Simulation summary

B-doped wurtzite AlN with B on 16.7% of cation sites, (0001) thin film under +2% biaxial strain, one quasirandom Al40B8N48 supercell by r²SCAN+rVV10 (remark: not checked against measurements) → lattice constant a 3.079 Å, lattice constant c 4.784 Å
NbAu2 in P6/mmm by RPBE (remark: the lattice has imaginary phonons at 295 K in one or more functionals) → lattice constant a 4.721 Å, lattice constant c 2.782 Å [experiment: a = 4.61, c = 2.72 Å (diffraction)]
wurtzite-structure AlN alloyed with Sc at 16.7% cation-site occupancy, Sc atoms filling entire columns along c, Al40Sc8N48 supercell, zero stress by HSE06 → lattice constant a 3.182 Å, lattice constant c 4.986 Å
layered hexagonal phase of GaN with a gadolinium cation fraction of 33.3%, constrained to stay flat, zero stress, one Ga32Gd16N48 special quasirandom structure (SQS) by r²SCAN+rVV10 (remark: not checked against measurements) → lattice constant a 3.551 Å, lattice constant c 4.903 Å
zinc blende Al0.67Sc0.33N with B on 12.5% of the cation sites, stress-free, one quasi-random Al26Sc16B6N48 cell by PBEsol (remark: not checked against measurements) → lattice constant a 4.459 Å
Gd-doped wurtzite GaN with Gd on 33.3% of cation sites, (0001) thin film under +3% biaxial strain, one quasirandom Ga32Gd16N48 supercell by PBEsol (remark: not checked against measurements) → lattice constant a 3.507 Å, lattice constant c 5.182 Å
B1-phase GaN with Er occupying 16.7% of cation sites, zero stress, one Ga40Er8N48 special quasirandom structure (SQS) by r2SCAN (remark: not checked against measurements) → lattice constant a 4.433 Å
anatase-type TiO2 containing 2 interstitial H and 1 Ti-site Zn for every 8 formula units, most favorable arrangement found, P1 symmetry, no external stress, a ≤ b in the ideal anatase frame by r²SCAN+rVV10 (remark: not checked against measurements) → lattice constant a 3.767 Å, lattice constant b 3.768 Å, lattice constant c 9.667 Å, volume per formula unit 34.30 Å³, largest deviation of a cell angle from 90° 0.4 degrees